First-principles data

Compound  Space group  Case  Functional  Remark  Calculated Eg [eV]  experiment
ZnZr  P4/mmm  -  DFT-LDA  -  0.00  -
Br₆CdLi₂Sn  R3  -  HSE06 hybrid DFT  -  3.34  -
NSiTi₂  P6₃/mmc  -  HISS  -  0.00  -
S₂SeSn₆Te₃  C2/m  on the lattice of Pb6S2SeTe3  DFT (PBEsol)  -  0.00  -
silver aluminum diselenide  P4̄m2  -1.2% biaxial strain in the (001) plane  r2SCAN meta-GGA  -  1.36  unstrained AgAlSe2 (I-42d): band gap = 2.55 eV
IrLiNb  P6̄2m  -  HSE06 hybrid DFT  -  0.00  -
Au₄Ga₃Hf₄In  P4̄3m  at 4 GPa  optB88-vdW  -  0.58  -
YTiPdCu  F-43m  -  DFT (PBEsol)  -  0.00  -
ScInN2  R-3m  +1.6% biaxial strain in the (0001) plane  DFT (PBEsol)  -  1.91  -
Co₃Ni  Pm3̄m  at 1.5 GPa  HSE06 hybrid DFT  -  0.00  -
La2O2Se  I4/mmm  +1% biaxial strain in the (001) plane, other dimensions held  r2SCAN meta-GGA  -  2.93  -
Au3Ga2B  Pmm2  on the lattice of Ir3Ga2B  HISS+SOC  -  0.00  -
AuZr  Pmma  -  HSE06 hybrid DFT  -  0.00  -
magnesium germanium nitride  R3̄m  -  WC  -  2.41  MgGeN2 (Pna21): band gap = 4.28 eV (film, optical transmittance)
Ti2HfZn3  P4/mmm  -  AM05  -  0.00  -
Mg3SSe2  Immm  -  r2SCAN+rVV10  -  2.64  -
ordered Ba₀.₅Sr₀.₅Bi₅  C2/m  +6.75% shear strain between [010] and [100]  HSE06 hybrid DFT  -  0.00  -
AuCuRb₂Se₂  C2/m  +1% uniaxial strain along [100]  DFT (PBEsol)  -  1.29  -
AuCaSb  P6₃mc  +1.2% uniaxial strain along [1-100]  HSE06 hybrid DFT  -  0.00  -
AsC₂Hf₄Te  P6̄m2  -  HSEsol  -  0.00  -
AsCaGeRu₂  I4mm  +0.5% biaxial strain in the (100) plane  HSE06 hybrid DFT  -  0.00  -
Ca₆HfS₈  Fm3̄m  -  optB88-vdW  -  2.30  -
RhInO4  P21/c  -  HSE06 hybrid DFT  doubtful  0.46  -
KInP2S6  Imm2  -  r2SCANh  -  2.23  -
ordered InAs₀.₇₅Sb₀.₂₅  R3m  -0.5% biaxial strain in the (0001) plane  HSE06 hybrid DFT  -  0.00  -
Sc2O2S  Immm  -  PBE0  -  4.56  -
beta-tungsten diphosphide  -  +1% biaxial strain in the (001) plane  r2SCAN+SOC  -  0.00  unstrained WP2 (Cmc21): band gap = 0 eV (a metal, no gap)
CrIr3  Pm-3m  +1.5% biaxial strain in the (110) plane, other dimensions held  LAK  -  0.00  -
Hg4MgZnSeTe5  Cm  -  DFT (PBEsol)  -  0.00  -
iron monoxide  Cmcm  -  HSE06 hybrid DFT  doubtful: the cell's symmetry or starting geometry may have kept it from a lower structure  0.00  -
Al₅Bi₂PSb₂  R3m  +0.8% biaxial strain in the (0001) plane  HSE06 hybrid DFT  -  0.39  -
Al₄AsGa₂Sb₅  R3  -  HSE06 hybrid DFT  -  1.30  -